Simulation summary

With DFT (PBEsol), we obtain for ThP2 in P4/nmm a calculated band gap of 0.00 eV.

With GW (G0W0@PBE), we obtain for MgScS2I in I-4m2 a calculated band gap of 3.79 eV.

With HSE06@PBE, we obtain for InAlPAs in R3m a calculated band gap of 1.54 eV.

When unstrained Ta2O5 (phase not stated) is measured, the band gap is 4.0 eV. Calculations on Ta2O5 (tantalum pentoxide) in Cmmm (biaxial ε∥ = +2%, (100) plane) with HSE06@PBE yield a calculated band gap of 3.92 eV.

With HSE06 hybrid DFT, we obtain for Mo2S2SeTe in P3m1 a calculated band gap of 0.00 eV.

With r2SCAN meta-GGA, we obtain for Cr2Tl in I4/mmm (+1.5% uniaxial strain along [001]) a calculated band gap of 0.00 eV.

With DFT (PBEsol), we obtain for NaTi2CAs in P4mm (-2.4% uniaxial strain along [100]) a calculated band gap of 0.00 eV.

With GLLB-SC, we obtain for ST12 germanium (+2.4% strain along [110], no Poisson relaxation) (remark: doubtful: the k-points may have missed a band edge, or a crossing of bands) a calculated band gap of 0.31 eV.

Calculations on ScBN2 in Cm with r2SCAN meta-GGA yield a calculated band gap of 1.48 eV.

In experiments on unstrained SiO2 (phase not stated), the band gap is 9.2 eV. With PBE+D3(BJ), we obtain for SiO2 in P6222 (-0.75% biaxial strain in the (10-10) plane) a calculated band gap of 5.63 eV.

With RPBE, we obtain for HfZr3O8 in Pmm2 (-2.4% uniaxial strain along [010]) a calculated band gap of 4.10 eV.

With DFT (PBE), we obtain for an isolated sheet of MgGeSe3 (same cell size and shape as CdGeSe3) a calculated band gap of 0.00 eV.

In the lab, Al0.5Ga1.5O3 (alloy, monoclinic beta, C2/m) shows a band gap of 5.15 eV (film, XPS energy loss onset). With HSE06@PBE, we obtain for Ga3AlO6 in Cm (-3% biaxial strain in the (001) plane) a calculated band gap of 4.70 eV.

Calculations on monoclinic strontium zinc tungstate (ε_biax = +2% in the (001) plane, all other strains zero) with HSE06@PBE (remark: doubtful: the step to a band edge, which was taken from another method's bands, may not hold here) yield a calculated band gap of 4.95 eV.

As measured, unstrained CuGaO2 (delafossite) has an optical gap of 3.6 eV (direct absorption edge). Calculations on 2H-CuGaO2 in P63/mmc (+2% biaxial strain in the (0001) plane) with HSEsol yield a calculated band gap of 2.27 eV.

Calculations on Ge2CO2 in I-4m2 (biaxial ε∥ = +0.5%, (001) plane) with PBE0@PBE yield a calculated band gap of 3.45 eV.

In experiments on unstrained LaTiO3 (phase not stated), the band gap is 0.2 eV (antiferromagnetic insulating state, below 125 K). With DFT (PBEsol), we obtain for cubic perovskite lanthanum titanium trioxide (biaxial ε∥ = +1.2%, (001) plane) a calculated band gap of 0.00 eV.

With rev-vdW-DF2, we obtain for HfMoSe3Te in P3m1 (biaxial ε∥ = +3%, (0001) plane) a calculated band gap of 0.00 eV.

Calculations on Fe2PtNi in Pmmm (biaxial ε∥ = -1.6%, (010) plane) with DFT (PBEsol) yield a calculated band gap of 0.00 eV.

In the lab, unstrained ZnSe (zincblende, F-43m) shows a band gap of 2.7 eV (298 K). With DFT (PBE), we obtain for ZnSe (zinc selenide) (uniaxial [111] strain of -2%) a calculated band gap of 1.16 eV.

Measurements on In0.5Ga1.5O3 (alloy) find a band gap of 4.55 eV (film). With DFT-LDA, we obtain for ordered In0.5Ga1.5O3 in Cm (at p = 3 GPa) a calculated band gap of 1.88 eV.

When HgTe (phase not stated) is measured, the band gap is 0.0 eV (zero-gap material). With DFT-LDA, we obtain for NaCl-type mercury telluride a calculated band gap of 0.00 eV.

With HSEsol, we obtain for ZnSnO2 in P4/nmm a calculated band gap of 1.98 eV.

With PBE0@PBE, we obtain for ordered Mg0.5Cd0.5Se in R3m (biaxial ε∥ = +0.5%, (10-10) plane) a calculated band gap of 2.70 eV.

Experiment gives unstrained Si3N4 (amorphous) a band gap of 5.0 eV (298 K). With RPBE, we obtain for β-silicon nitride (biaxial ε∥ = -2.4%, (10-10) plane) a calculated band gap of 4.34 eV.

With PBEsol+D3(BJ), we obtain for AuI (gold(I) iodide) in P42/ncm (ε_biax = +4.5% in the (001) plane, all other strains zero) a calculated band gap of 1.83 eV.

Calculations on Ir2Pd in I4/mmm (uniaxial [001] strain of -1%) with DFT (PBE) yield a calculated band gap of 0.00 eV.

In experiments on Sb2SeTe2 (R-3m), the band gap is 0.34 eV (296 K, optical transmission). Calculations on tetradymite-type Sb2SeTe2 in R-3m with rev-vdW-DF2 yield a calculated band gap of 0.00 eV.

Calculations on Ruddlesden-Popper Sr2ZrO4 with DFT (PBEsol) yield a calculated band gap of 3.15 eV.

With revPBE, we obtain for GeWO5 in I4mm (at p = 3 GPa) a calculated band gap of 1.99 eV.

With HSE06 hybrid DFT, we obtain for strontium carbide-II a calculated band gap of 3.41 eV.

With B3PW91, we obtain for ordered Sn0.5Ge0.5Te in Cm a calculated band gap of 0.94 eV.